Relaxed structures from a DFT study of Sc on Ge's site in GeSe (Pnma)

They can include metastable forms and reference structures, such as a clean host or a free molecule. Learned potentials proposed many of the starting structures, and made any amorphous part.

A periodic cell (Ge23ScSe24, charge +1), relaxed in r2SCAN+rVV10:
48
Lattice="0 -3.7969 -9.0978 0 -11.3908 0 -10.9665 0 -4.5489" pbc="T T T"
Se -9.411 -12.299 -11.589
Se -9.447 -4.71 -11.519
Se -9.277 -8.505 -11.446
Ge -6.966 -12.298 -10.874
Ge -6.819 -8.469 -10.808
Ge -6.978 -4.646 -10.803
Ge -1.387 -12.406 -9.651
Ge -1.365 -4.745 -9.652
Ge -1.342 -8.589 -9.495
Se -7.21 -10.398 -9.167
Se -7.157 -6.57 -9.113
Se -7.327 -2.743 -9.14
Se -3.787 -12.422 -9.011
Se -3.838 -8.611 -9.016
Se -3.763 -4.806 -9.031
Ge -9.646 -10.394 -8.521
Ge -9.635 -6.584 -8.541
Ge -9.781 -2.799 -8.439
Ge -4.145 -10.519 -7.33
Ge -4.129 -6.719 -7.331
Ge -4.043 -2.936 -7.329
Se -9.291 -4.715 -6.852
Se -1.639 -10.466 -6.808
Se -9.344 -8.546 -6.773
Se -1.627 -6.698 -6.805
Se -1.501 -2.874 -6.835
Se -9.315 -12.217 -6.748
Ge -6.781 -4.658 -6.273
Ge -6.8 -12.238 -6.22
Ge -6.815 -8.522 -6.222
Ge -1.176 -12.336 -5.153
Ge -1.104 -4.811 -5.174
Ge -1.289 -8.584 -5.108
Se -3.693 -12.44 -4.56
Se -7.308 -10.401 -4.575
Se -7.089 -6.572 -4.6
Se -7.125 -2.778 -4.571
Se -3.777 -8.596 -4.529
Se -3.599 -4.795 -4.469
Sc -10.006 -10.416 -4.281
Ge -9.582 -6.544 -4.082
Ge -9.612 -2.861 -4.045
Ge -4.182 -10.539 -2.914
Ge -4.108 -6.702 -2.842
Ge -4.077 -2.905 -2.847
Se -1.701 -10.48 -2.254
Se -1.632 -6.692 -2.127
Se -1.598 -2.88 -2.118

A periodic cell (Ge23ScSe24, charge -1), relaxed in r2SCAN+rVV10 with forces of up to 0.24 eV/Å left:
48
Lattice="0 -3.7969 -9.0978 0 -11.3908 0 -10.9665 0 -4.5489" pbc="T T T"
Sc -10.137 -14.171 -13.173
Ge -9.67 -6.627 -13.067
Se -9.39 -12.236 -11.484
Se -9.236 -8.481 -11.385
Se -9.424 -4.737 -11.413
Ge -6.911 -12.291 -10.882
Ge -6.777 -8.464 -10.763
Ge -6.932 -4.659 -10.776
Ge -1.245 -12.516 -9.586
Ge -1.329 -8.591 -9.611
Se -7.162 -10.404 -9.133
Se -3.708 -4.777 -9.06
Se -7.272 -2.745 -9.148
Se -3.683 -12.454 -9.01
Se -3.793 -8.592 -9.004
Se -7.099 -6.563 -9.033
Ge -9.662 -10.378 -8.569
Ge -9.617 -6.591 -8.57
Ge -9.76 -2.798 -8.481
Ge -4.106 -10.532 -7.343
Ge -4.047 -6.675 -7.34
Ge -4.039 -2.92 -7.313
Se -9.321 -4.706 -6.856
Se -9.345 -12.228 -6.823
Se -9.355 -8.53 -6.813
Se -1.527 -2.905 -6.763
Se -1.637 -10.489 -6.74
Se -1.585 -6.702 -6.745
Ge -6.84 -8.518 -6.255
Ge -6.83 -4.669 -6.273
Ge -6.845 -12.236 -6.233
Ge -1.202 -4.813 -5.054
Ge -1.311 -12.317 -5.012
Ge -1.351 -8.604 -5.001
Se -3.845 -12.478 -4.672
Se -7.399 -10.402 -4.603
Se -3.889 -8.572 -4.591
Se -7.128 -6.582 -4.601
Se -7.189 -2.774 -4.578
Se -3.725 -4.832 -4.525
Ge -9.648 -6.57 -4.021
Ge -4.281 -10.549 -2.978
Ge -4.188 -6.716 -2.856
Ge -4.079 -2.921 -2.884
Se -1.809 -10.483 -2.417
Se -1.616 -2.874 -2.194
Se -1.691 -6.773 -2.119
Ge -1.302 -0.751 -0.581

A periodic cell (Ge23ScSe24, net moment 1 μB), relaxed in r2SCAN+rVV10 with forces of up to 0.14 eV/Å left:
48
Lattice="0 -3.7969 -9.0978 0 -11.3908 0 -10.9665 0 -4.5489" pbc="T T T"
Sc -10.08 -14.213 -13.218
Ge -9.663 -6.642 -13.081
Se -9.392 -12.247 -11.507
Se -9.252 -8.501 -11.407
Se -9.433 -4.753 -11.427
Ge -6.942 -12.292 -10.856
Ge -6.792 -8.479 -10.775
Ge -6.945 -4.658 -10.794
Ge -1.34 -8.582 -9.569
Se -7.18 -10.397 -9.126
Se -7.12 -6.572 -9.078
Se -7.287 -2.756 -9.146
Se -3.762 -12.427 -9.007
Se -3.818 -8.594 -9.009
Se -3.731 -4.793 -9.03
Ge -9.611 -6.597 -8.563
Ge -9.652 -10.391 -8.546
Ge -9.761 -2.796 -8.482
Ge -4.13 -10.513 -7.337
Ge -4.087 -6.695 -7.325
Ge -4.052 -2.93 -7.32
Se -9.31 -4.71 -6.871
Se -9.324 -12.241 -6.807
Se -1.649 -10.473 -6.755
Se -9.344 -8.537 -6.803
Se -1.605 -6.697 -6.77
Se -1.525 -2.877 -6.783
Ge -6.817 -4.649 -6.27
Ge -6.822 -12.252 -6.224
Ge -6.834 -8.525 -6.231
Ge -1.276 -12.334 -5.075
Ge -1.149 -4.809 -5.108
Ge -1.356 -8.584 -5.038
Se -3.801 -12.447 -4.61
Se -7.349 -10.407 -4.598
Se -3.867 -8.573 -4.57
Se -7.112 -6.567 -4.599
Se -7.18 -2.782 -4.565
Se -3.671 -4.809 -4.495
Ge -9.595 -6.552 -4.032
Ge -4.278 -10.529 -2.951
Ge -4.173 -6.701 -2.854
Ge -4.091 -2.913 -2.864
Se -1.804 -10.486 -2.324
Se -1.618 -2.854 -2.154
Se -1.689 -6.719 -2.145
Ge -1.35 -8.686 -0.571
Ge -1.314 -0.856 -0.563

A periodic cell (Ge23ScSe24, charge -1), relaxed in r2SCAN+rVV10:
48
Lattice="0 -3.7969 -9.0978 0 -11.3908 0 -10.9665 0 -4.5489" pbc="T T T"
Se -9.163 -4.696 -11.782
Se -9.344 -12.368 -11.62
Se -9.291 -8.5 -11.606
Ge -6.702 -4.685 -10.935
Ge -6.984 -12.291 -10.784
Ge -6.89 -8.503 -10.843
Ge -1.287 -12.432 -9.552
Ge -1.356 -8.668 -9.517
Ge -9.701 -5.857 -9.475
Ge -1.347 -4.945 -9.483
Se -7.187 -6.532 -9.273
Se -7.251 -2.868 -9.168
Se -3.76 -12.468 -9.062
Se -7.311 -10.372 -9.106
Se -3.874 -8.721 -9.095
Se -3.857 -4.873 -9.077
Ge -9.663 -3.43 -8.687
Ge -9.693 -10.431 -8.287
Ge -4.234 -6.822 -7.424
Ge -4.129 -2.973 -7.376
Ge -4.072 -10.596 -7.344
Se -1.711 -6.762 -6.854
Se -1.572 -10.557 -6.84
Se -1.621 -2.978 -6.83
Se -9.328 -8.529 -6.655
Se -9.16 -4.726 -6.576
Se -9.243 -12.206 -6.51
Ge -6.79 -8.453 -6.306
Ge -6.71 -4.707 -6.265
Ge -6.721 -12.284 -6.241
Ge -0.991 -12.482 -5.175
Ge -1.018 -8.62 -5.215
Ge -1.398 -4.897 -5.199
Sc -9.289 -10.31 -4.603
Se -6.728 -10.342 -4.593
Se -6.976 -6.626 -4.561
Se -3.521 -12.492 -4.488
Se -3.492 -8.692 -4.474
Se -3.776 -4.907 -4.458
Se -6.9 -2.789 -4.519
Ge -9.436 -2.96 -4.407
Ge -9.502 -6.59 -4.159
Ge -3.951 -10.605 -2.834
Ge -3.996 -6.865 -2.782
Ge -4.025 -2.949 -2.807
Se -1.532 -10.594 -2.101
Se -1.527 -6.752 -2.139
Se -1.58 -2.989 -2.131

A periodic cell (Ge23ScSe24, net moment 1 μB), relaxed in r2SCAN+rVV10 with forces of up to 0.24 eV/Å left:
48
Lattice="0 -3.7969 -9.0978 0 -11.3908 0 -10.9665 0 -4.5489" pbc="T T T"
Se -9.319 -12.385 -11.66
Se -9.206 -4.694 -11.733
Se -9.212 -8.528 -11.454
Ge -6.926 -12.294 -10.874
Ge -6.717 -4.707 -10.939
Ge -6.784 -8.546 -10.788
Ge -1.299 -12.461 -9.628
Ge -1.287 -8.638 -9.58
Ge -1.324 -4.868 -9.605
Se -7.077 -6.54 -9.219
Se -7.17 -2.85 -9.227
Se -7.214 -10.437 -9.104
Se -3.784 -8.68 -9.068
Se -3.779 -4.864 -9.076
Se -3.736 -12.469 -9.041
Ge -9.585 -6.081 -9.016
Ge -9.608 -3.212 -8.736
Ge -9.634 -10.46 -8.387
Ge -4.118 -6.779 -7.393
Ge -4.071 -2.979 -7.367
Ge -4.051 -10.57 -7.349
Se -1.577 -10.538 -6.777
Se -1.616 -6.732 -6.794
Se -9.182 -4.755 -6.813
Se -1.599 -2.961 -6.763
Se -9.313 -8.593 -6.691
Se -9.25 -12.261 -6.631
Ge -6.733 -12.337 -6.307
Ge -6.789 -8.478 -6.325
Ge -6.689 -4.744 -6.305
Ge -1.215 -12.431 -5.095
Ge -1.183 -8.622 -5.108
Ge -1.32 -4.854 -5.099
Se -6.785 -10.393 -4.652
Sc -9.351 -10.377 -4.641
Se -7.036 -6.616 -4.606
Se -6.983 -2.855 -4.594
Se -3.69 -12.469 -4.529
Se -3.653 -8.646 -4.514
Se -3.752 -4.886 -4.466
Ge -9.53 -6.578 -4.09
Ge -9.468 -2.903 -4.123
Ge -4.084 -10.57 -2.87
Ge -4.044 -6.815 -2.787
Ge -4.076 -2.964 -2.828
Se -1.623 -10.562 -2.214
Se -1.561 -6.755 -2.169
Se -1.593 -2.956 -2.181

A periodic cell (Ge47ScSe48, net moment 1 μB), relaxed in r2SCAN+rVV10:
96
Lattice="-10.9665 0 9.0978 10.9665 0 9.0978 0 11.3908 9.0978" pbc="T T T"
Se -1.512 0.953 2.294
Ge -1.304 2.905 4
Se 3.834 0.96 4.406
Ge 1.351 0.955 5.028
Ge 1.343 4.762 5.046
Ge -4.12 0.954 6.245
Se 1.606 2.845 6.738
Se -1.627 0.95 6.827
Se -1.618 4.764 6.822
Se 1.606 6.641 6.786
Ge 4.108 2.857 7.302
Ge -1.38 2.858 8.53
Ge -1.354 6.676 8.526
Se 3.884 0.956 9.012
Se 3.873 4.737 9.023
Se -7.326 0.962 9.115
Se 7.185 2.81 9.098
Se -3.894 2.852 9.089
Se -3.866 6.673 9.073
Sc -10.078 0.95 9.594
Ge 1.381 0.956 9.596
Ge 1.365 4.713 9.612
Ge 1.324 8.476 9.629
Ge 6.919 0.949 10.807
Ge -4.132 0.95 10.804
Ge 6.856 4.728 10.792
Ge -4.141 4.768 10.783
Ge -4.105 8.558 10.794
Se -1.627 0.951 11.345
Se 1.618 2.83 11.321
Se -9.44 2.924 11.298
Se -1.631 4.75 11.344
Se 1.608 6.58 11.334
Se 1.53 10.376 11.291
Se -1.611 8.538 11.365
Ge -6.931 2.873 11.801
Ge 4.045 10.438 11.801
Ge 4.114 2.849 11.926
Ge 4.11 6.611 11.924
Ge -6.868 6.699 11.921
Ge -1.395 2.846 13.062
Ge -1.351 6.623 13.066
Ge -1.315 10.395 13.105
Se 3.857 0.956 13.631
Se 7.138 2.845 13.634
Se -3.914 2.878 13.561
Se 3.832 4.718 13.649
Se -7.125 4.761 13.568
Se -3.859 6.642 13.644
Se 7.103 6.644 13.647
Se 3.847 8.549 13.568
Se -7.144 8.586 13.65
Se -3.833 10.448 13.632
Ge 1.344 8.54 14.14
Ge 1.353 0.956 14.209
Ge 1.306 4.74 14.231
Ge -4.257 0.952 15.213
Ge -4.112 4.731 15.331
Ge 6.843 4.743 15.348
Ge -4.12 8.543 15.343
Ge 6.852 8.558 15.337
Se -1.724 0.956 15.756
Se 1.609 10.454 15.836
Se -1.587 4.703 15.914
Se 1.608 6.66 15.883
Se -1.622 8.531 15.924
Se 9.377 8.597 15.913
Se 1.608 2.805 15.96
Ge 4.121 6.646 16.434
Ge -6.846 6.657 16.432
Ge 4.113 10.452 16.394
Ge 4.134 2.813 16.549
Ge -6.833 10.496 16.551
Ge -1.33 2.715 17.544
Ge 9.638 10.587 17.544
Ge -1.355 6.623 17.627
Ge -1.386 10.435 17.634
Se 3.876 8.572 18.117
Se 3.849 4.782 18.175
Se -3.87 6.612 18.165
Se -7.119 8.522 18.173
Se -3.9 10.437 18.19
Se 7.187 10.477 18.197
Ge 1.324 4.828 18.73
Ge 1.37 8.591 18.705
Ge -4.153 8.514 19.881
Se 1.601 6.725 20.434
Se -1.641 8.545 20.437
Se 1.623 10.469 20.416
Se -1.615 4.766 20.465
Ge 4.118 10.452 21.026
Ge -1.356 6.678 22.165
Ge -1.4 10.444 22.154
Se -3.92 10.415 22.663
Ge 1.3 8.566 23.333
Se 1.608 10.496 25.062

A periodic cell (Ge47ScSe48, charge +1), relaxed in r2SCAN+rVV10:
96
Lattice="-10.9665 0 9.0978 10.9665 0 9.0978 0 11.3908 9.0978" pbc="T T T"
Se -1.506 0.957 2.244
Ge -1.291 2.891 3.965
Se 3.822 0.966 4.403
Ge 1.343 0.965 5.041
Ge 1.34 4.75 5.058
Ge -4.11 0.957 6.232
Se -1.627 0.955 6.834
Se 1.616 2.846 6.753
Se -1.621 4.753 6.845
Se 1.62 6.631 6.788
Ge 4.105 2.853 7.332
Ge -1.364 2.846 8.541
Ge -1.347 6.633 8.57
Se 3.869 0.965 9.048
Se 3.857 4.73 9.047
Se -7.234 0.966 9.125
Se -3.877 2.846 9.116
Se 7.145 2.851 9.131
Se -3.854 6.649 9.11
Sc -9.928 0.978 9.377
Ge 1.372 0.964 9.635
Ge 1.355 4.727 9.645
Ge 1.343 8.473 9.607
Ge -4.131 0.958 10.83
Ge 6.932 0.956 10.841
Ge -4.151 4.747 10.811
Ge 6.835 4.772 10.827
Ge -4.13 8.529 10.827
Se -9.436 2.881 11.202
Se 1.528 10.448 11.197
Se -1.632 0.956 11.39
Se 1.626 2.846 11.35
Se -1.644 4.746 11.382
Se 1.611 6.614 11.353
Se -1.624 8.521 11.372
Ge -6.933 2.865 11.799
Ge 4.03 10.463 11.791
Ge 4.103 6.629 11.948
Ge 4.114 2.861 11.955
Ge -6.86 6.694 11.954
Ge -1.379 2.849 13.088
Ge -1.344 6.632 13.078
Ge -1.287 10.412 13.06
Se -3.889 2.869 13.637
Se 7.159 2.854 13.633
Se -7.138 4.737 13.567
Se 3.826 8.586 13.559
Se -3.804 10.451 13.635
Se 3.863 0.962 13.658
Se 3.809 4.729 13.68
Se -3.843 6.64 13.684
Se 7.116 6.663 13.681
Se -7.158 8.589 13.682
Ge 1.376 0.963 14.243
Ge 1.341 8.571 14.158
Ge 1.302 4.763 14.264
Ge -4.241 0.956 15.295
Ge -4.127 4.74 15.374
Ge 6.855 4.74 15.355
Ge -4.107 8.563 15.356
Ge 6.832 8.564 15.368
Se -1.707 0.954 15.878
Se 1.623 6.69 15.886
Se -1.618 8.548 15.948
Se 1.617 10.475 15.851
Se 1.63 2.799 16.019
Se -1.595 4.724 15.981
Se 9.364 8.576 15.975
Ge -6.839 6.635 16.449
Ge 4.131 6.688 16.444
Ge 4.107 10.471 16.428
Ge 4.171 2.848 16.557
Ge -6.8 10.475 16.556
Ge -1.397 2.812 17.591
Ge -1.367 10.456 17.643
Ge 9.565 10.482 17.595
Ge -1.353 6.668 17.678
Se 3.86 8.588 18.143
Se 3.86 4.814 18.176
Se -3.86 6.655 18.207
Se -7.109 8.51 18.179
Se -3.879 10.46 18.215
Se 7.139 10.451 18.229
Ge 1.347 4.855 18.705
Ge 1.36 8.597 18.736
Ge -4.156 8.556 19.908
Se 1.615 6.713 20.449
Se 1.625 10.473 20.447
Se -1.627 4.782 20.474
Se -1.648 8.559 20.477
Ge 4.113 10.455 21.052
Ge -1.351 6.674 22.176
Ge -1.382 10.451 22.185
Se -3.891 10.438 22.733
Ge 1.302 8.559 23.362
Se 1.627 10.52 25.116

A periodic cell (Ge47ScSe48, charge -1), relaxed in r2SCAN+rVV10:
96
Lattice="-10.9665 0 9.0978 10.9665 0 9.0978 0 11.3908 9.0978" pbc="T T T"
Se -1.547 0.936 2.32
Ge -1.209 2.849 4.028
Se 3.793 0.881 4.363
Ge 1.311 0.459 4.81
Ge 1.354 4.627 5.159
Ge -4.096 0.976 6.289
Se -1.609 0.955 6.836
Se -1.595 4.776 6.846
Se 1.67 6.627 6.765
Se 1.623 2.876 6.899
Ge 4.055 2.88 7.368
Ge -1.282 2.86 8.531
Ge -1.313 6.65 8.579
Se -7.013 0.958 9.028
Sc -9.653 0.977 9.142
Se 3.917 0.978 9.108
Se -3.806 2.865 9.121
Se 3.94 4.784 9.1
Se -3.821 6.658 9.119
Se 7.17 2.851 9.172
Ge 1.432 8.444 9.466
Ge 1.417 0.987 9.6
Ge 1.421 4.726 9.565
Ge -4.101 0.959 10.815
Ge -4.101 4.754 10.826
Ge -4.103 8.529 10.836
Ge 6.918 0.963 10.89
Ge 6.89 4.768 10.873
Se 1.686 10.453 10.936
Se -9.4 2.801 11.1
Se 1.639 2.889 11.341
Se 1.627 6.663 11.29
Se -1.598 0.957 11.394
Se -1.596 4.757 11.396
Se -1.601 8.545 11.403
Ge -6.952 2.811 11.793
Ge -6.871 6.62 11.93
Ge 4.103 2.931 11.953
Ge 4.074 6.691 11.958
Ge -1.343 2.857 13.093
Ge -1.236 6.66 13.109
Ge -1.383 10.408 13.122
Se 3.782 8.686 13.52
Se 3.878 0.984 13.629
Se -3.867 2.868 13.629
Se -7.133 4.674 13.563
Se -7.133 8.552 13.646
Se 7.191 2.854 13.682
Se 3.81 4.793 13.694
Se -3.783 6.64 13.706
Se 7.13 6.67 13.695
Se -3.876 10.432 13.705
Ge 1.282 9.251 13.812
Ge 1.404 0.976 14.217
Ge 1.31 4.891 14.362
Ge -4.232 0.965 15.296
Ge -4.114 4.735 15.372
Ge 6.866 4.747 15.376
Ge -4.093 8.515 15.414
Ge 6.841 8.572 15.38
Se -1.696 0.957 15.899
Se 1.673 2.77 16.03
Se -1.578 4.711 15.989
Se 1.618 6.693 15.98
Se -1.604 8.535 15.952
Se 9.378 8.583 15.979
Se 1.525 10.493 16.112
Ge -6.776 6.591 16.408
Ge 4.065 6.674 16.427
Ge 4.241 2.886 16.497
Ge -6.726 10.444 16.452
Ge 4.014 10.473 16.466
Ge -1.365 2.808 17.623
Ge -1.298 10.447 17.633
Ge 9.596 10.489 17.616
Ge -1.286 6.656 17.679
Se -7.017 8.491 18.089
Se 3.938 4.783 18.191
Se -3.802 6.634 18.228
Se 3.897 8.565 18.182
Se -3.827 10.447 18.22
Se 7.159 10.465 18.256
Ge 1.41 4.833 18.622
Ge 1.4 8.58 18.704
Ge -4.135 8.549 19.904
Se 1.625 6.663 20.426
Se 1.626 10.474 20.436
Se -1.574 4.763 20.509
Se -1.625 8.557 20.502
Ge -6.776 10.45 20.842
Ge 4.102 10.453 21.022
Ge -1.327 6.662 22.199
Ge -1.351 10.457 22.191
Se -3.868 10.441 22.737
Ge 1.347 8.505 23.313
Se 1.678 10.513 25.069

A periodic cell (Ge23ScSe24, charge -1), relaxed in r2SCAN+rVV10 with forces of up to 0.23 eV/Å left:
48
Lattice="0 -3.7969 -9.0978 0 -11.3908 0 -10.9665 0 -4.5489" pbc="T T T"
Sc -10.042 -14.183 -12.967
Ge -9.789 -6.607 -13.021
Se -9.322 -12.174 -11.415
Se -9.209 -8.49 -11.395
Se -9.361 -4.756 -11.322
Ge -6.832 -12.258 -10.861
Ge -6.71 -8.445 -10.819
Ge -6.852 -4.641 -10.847
Ge -1.151 -4.267 -9.56
Se -7.139 -2.741 -9.157
Se -3.553 -12.448 -9.069
Se -7.034 -10.365 -9.133
Se -3.669 -8.57 -9.095
Se -7.011 -6.543 -9.116
Se -3.543 -4.692 -9.021
Ge -9.525 -10.354 -8.626
Ge -9.513 -6.579 -8.642
Ge -9.637 -2.749 -8.551
Ge -3.95 -10.504 -7.438
Ge -3.904 -6.67 -7.39
Ge -3.971 -2.851 -7.314
Se -9.26 -12.221 -6.884
Se -9.249 -8.492 -6.899
Se -9.265 -4.682 -6.934
Se -1.538 -10.455 -6.763
Se -1.522 -6.629 -6.659
Se -1.509 -2.92 -6.613
Ge -6.802 -12.243 -6.191
Ge -6.781 -8.496 -6.215
Ge -6.801 -4.601 -6.247
Ge -1.285 -12.337 -5.041
Ge -1.352 -8.555 -5.022
Se -3.821 -12.375 -4.634
Se -7.385 -10.38 -4.578
Se -3.879 -8.582 -4.606
Se -7.14 -6.542 -4.606
Se -3.905 -4.8 -4.627
Ge -1.37 -4.799 -4.65
Se -7.245 -2.761 -4.553
Ge -9.636 -6.524 -4.021
Ge -4.166 -10.496 -2.933
Ge -4.156 -6.682 -2.897
Ge -4.107 -2.901 -2.92
Se -1.641 -10.467 -2.476
Se -1.683 -6.664 -2.418
Se -1.656 -2.871 -2.391
Ge -1.261 -4.761 -0.791
Ge -1.135 -8.931 -0.569

A periodic cell (Ge47ScSe48, charge -1), relaxed in r2SCAN+rVV10:
96
Lattice="-10.9665 0 9.0978 10.9665 0 9.0978 0 11.3908 9.0978" pbc="T T T"
Se -1.534 0.946 2.422
Ge -1.319 2.91 4.082
Se 3.848 0.962 4.432
Ge 1.368 0.957 5.051
Ge 1.347 4.78 5.063
Ge -4.119 0.946 6.283
Se 1.638 2.858 6.747
Se -1.637 4.736 6.827
Se 1.637 6.659 6.798
Se -1.624 0.944 6.861
Ge 4.141 2.864 7.294
Ge -1.328 6.708 8.441
Ge -1.38 2.861 8.549
Se 3.911 0.954 9.002
Se 3.898 4.738 9.016
Se -7.377 0.96 9.128
Se 7.284 2.737 9.088
Se -3.879 2.859 9.116
Se -3.828 6.694 9.08
Ge 1.409 0.957 9.575
Ge 1.386 4.724 9.595
Ge 1.306 8.49 9.633
Sc -10.118 0.957 9.778
Ge -4.115 0.946 10.819
Ge 6.898 0.941 10.82
Ge 6.926 4.679 10.772
Ge -4.109 4.8 10.796
Ge -4.034 8.595 10.779
Se -1.616 0.935 11.34
Se 1.648 2.832 11.293
Se 1.625 6.582 11.324
Se -9.418 2.962 11.364
Se -1.619 4.762 11.365
Se -1.579 8.558 11.41
Se 1.553 10.348 11.366
Ge -6.904 2.883 11.83
Ge 4.07 10.432 11.836
Ge 4.14 2.848 11.906
Ge 4.123 6.614 11.904
Ge -6.857 6.699 11.911
Ge -1.382 2.848 13.056
Ge -1.377 6.614 13.135
Ge -1.314 10.376 13.182
Se 3.869 0.953 13.604
Se -3.894 2.874 13.557
Se 3.826 4.717 13.619
Se -7.121 4.775 13.579
Se 7.074 6.59 13.593
Se -3.892 6.682 13.602
Se 3.854 8.53 13.578
Se -7.15 8.588 13.628
Se 7.128 2.834 13.671
Se -3.836 10.448 13.672
Ge 1.365 0.956 14.175
Ge 1.298 4.74 14.214
Ge 1.357 8.53 14.152
Ge -4.185 0.934 15.214
Ge 6.825 4.742 15.346
Ge -4.055 4.761 15.319
Ge 6.912 8.501 15.314
Ge -4.141 8.537 15.35
Se -1.647 0.932 15.648
Se -1.593 4.752 15.801
Se 9.369 8.511 15.803
Se 1.639 10.447 15.844
Se 1.613 2.813 15.917
Se 1.641 6.648 15.884
Se -1.633 8.544 15.915
Ge 4.153 6.629 16.437
Ge -6.815 6.678 16.443
Ge 4.143 10.444 16.386
Ge 4.113 2.798 16.549
Ge -6.856 10.51 16.553
Ge -1.328 6.569 17.526
Ge -1.237 2.442 17.611
Ge -1.384 10.414 17.643
Ge 9.743 10.823 17.617
Se 3.903 8.566 18.108
Se 3.841 4.763 18.17
Se -3.829 6.574 18.164
Se -7.125 8.544 18.175
Se -3.885 10.43 18.202
Se 7.29 10.535 18.194
Ge 1.308 4.817 18.723
Ge 1.394 8.585 18.68
Ge -4.122 8.475 19.868
Se 1.619 6.728 20.412
Se -1.631 8.507 20.445
Se 1.651 10.467 20.384
Se -1.584 4.721 20.49
Ge 4.141 10.447 21.008
Ge -1.387 10.409 22.145
Ge -1.378 6.661 22.215
Se -3.898 10.394 22.654
Ge 1.282 8.568 23.328
Se 1.606 10.495 25.027

A periodic cell (Ge47ScSe48, net moment 1 μB), relaxed in r2SCAN+rVV10:
96
Lattice="-10.9665 0 9.0978 10.9665 0 9.0978 0 11.3908 9.0978" pbc="T T T"
Se -1.59 0.959 2.298
Ge -1.314 2.874 3.99
Se 3.839 0.991 4.403
Ge 1.357 0.987 5.04
Ge 1.347 4.808 5.074
Ge -4.101 0.966 6.282
Se -1.601 0.966 6.849
Se 1.626 2.856 6.76
Se -1.606 4.776 6.847
Se 1.607 6.639 6.816
Ge 4.112 2.859 7.352
Ge -1.316 2.876 8.548
Ge -1.337 6.663 8.564
Se -6.955 1.014 9.127
Se 3.867 0.975 9.067
Se -3.819 2.866 9.133
Se 3.855 4.744 9.069
Se -3.853 6.663 9.118
Sc -9.562 0.993 9.204
Se 7.129 2.861 9.159
Ge 1.364 0.958 9.649
Ge 1.367 8.491 9.614
Ge 1.355 4.733 9.668
Ge -4.081 0.965 10.847
Ge -4.135 4.763 10.819
Ge -4.146 8.537 10.835
Ge 6.863 0.962 10.873
Ge 6.864 4.774 10.86
Se -9.398 2.897 11.151
Se 1.57 10.507 11.154
Se -1.584 0.973 11.407
Se 1.623 2.842 11.373
Se -1.623 4.767 11.406
Se 1.618 6.622 11.38
Se -1.632 8.548 11.399
Ge -6.927 2.908 11.802
Ge 4.053 10.484 11.793
Ge 4.125 6.638 11.944
Ge -6.806 6.685 11.925
Ge 4.109 2.826 11.983
Ge -1.364 2.872 13.116
Ge -1.354 6.661 13.099
Ge -1.327 10.443 13.098
Se -3.878 2.881 13.646
Se -7.126 4.769 13.578
Se 3.849 8.601 13.557
Se 3.834 0.924 13.694
Se 7.132 2.865 13.674
Se 3.829 4.739 13.681
Se -3.855 6.656 13.704
Se 7.107 6.668 13.691
Se -7.187 8.543 13.661
Se -3.837 10.45 13.683
Ge 1.359 8.597 14.133
Ge 1.327 4.791 14.248
Ge 1.341 0.908 14.333
Ge -4.222 0.962 15.309
Ge -4.126 4.744 15.386
Ge 6.857 4.763 15.38
Ge -4.11 8.561 15.403
Ge 6.827 8.57 15.373
Se 1.635 10.486 15.843
Se -1.709 0.96 15.912
Se 1.633 6.716 15.866
Se 1.665 2.834 16.026
Se -1.598 4.732 15.982
Se -1.611 8.546 15.964
Se 9.348 8.582 15.967
Ge 4.159 6.711 16.407
Ge 4.135 10.499 16.431
Ge 4.232 2.891 16.488
Ge -6.844 6.643 16.462
Ge -6.873 10.481 16.545
Ge -1.385 2.829 17.638
Ge 9.544 10.475 17.64
Ge -1.337 6.656 17.686
Ge -1.323 10.46 17.656
Se 3.909 4.831 18.125
Se 3.884 8.595 18.124
Se -3.848 6.655 18.234
Se -7.087 8.511 18.199
Se -3.825 10.451 18.239
Se 7.083 10.46 18.243
Ge 1.383 4.849 18.646
Ge 1.386 8.586 18.695
Ge -4.108 8.557 19.941
Se 1.651 6.702 20.401
Se 1.621 10.452 20.447
Se -1.593 4.771 20.48
Se -1.599 8.556 20.508
Ge 4.105 10.436 21.067
Ge -1.308 6.662 22.205
Ge -1.336 10.469 22.217
Se -3.87 10.448 22.741
Ge 1.252 8.318 23.129
Se 1.563 10.611 25.318

A periodic cell (Ge23ScSe24, charge -1, net moment 2 μB), relaxed in r2SCAN+rVV10 with forces of up to 0.14 eV/Å left:
48
Lattice="0 -3.7969 -9.0978 0 -11.3908 0 -10.9665 0 -4.5489" pbc="T T T"
Sc -10.108 -14.187 -13.044
Ge -9.68 -6.584 -13.04
Se -9.338 -12.198 -11.453
Se -9.206 -8.481 -11.409
Se -9.345 -4.737 -11.357
Ge -6.825 -12.252 -10.913
Ge -6.818 -4.654 -10.877
Ge -6.714 -8.442 -10.815
Se -7.045 -10.369 -9.157
Se -7.111 -2.737 -9.207
Se -7.003 -6.537 -9.123
Se -3.612 -12.416 -8.991
Se -3.701 -8.571 -9.044
Se -3.623 -4.756 -9.035
Ge -9.512 -6.543 -8.674
Ge -9.531 -10.346 -8.645
Ge -9.594 -2.749 -8.601
Ge -4.019 -10.496 -7.351
Ge -3.991 -6.68 -7.351
Ge -3.957 -2.907 -7.295
Se -9.245 -4.665 -6.954
Se -9.265 -12.217 -6.914
Se -9.261 -8.467 -6.921
Se -1.57 -10.445 -6.729
Se -1.558 -6.668 -6.683
Se -1.461 -2.897 -6.733
Ge -6.79 -4.611 -6.269
Ge -6.8 -12.203 -6.225
Ge -6.801 -8.492 -6.232
Ge -1.272 -12.335 -5.051
Ge -1.351 -8.576 -4.967
Ge -1.273 -4.822 -4.907
Se -3.807 -12.414 -4.622
Se -7.41 -10.376 -4.603
Se -3.868 -8.564 -4.571
Se -7.121 -6.534 -4.608
Se -7.196 -2.747 -4.585
Se -3.789 -4.761 -4.546
Ge -9.599 -6.542 -4.013
Ge -4.228 -10.506 -2.898
Ge -4.133 -6.68 -2.857
Ge -4.09 -2.872 -2.853
Se -1.733 -10.445 -2.381
Se -1.636 -6.676 -2.279
Se -1.594 -2.825 -2.244
Ge -1.197 -8.712 -0.557
Ge -1.254 -4.767 -0.614
Ge -1.229 -0.796 -0.604
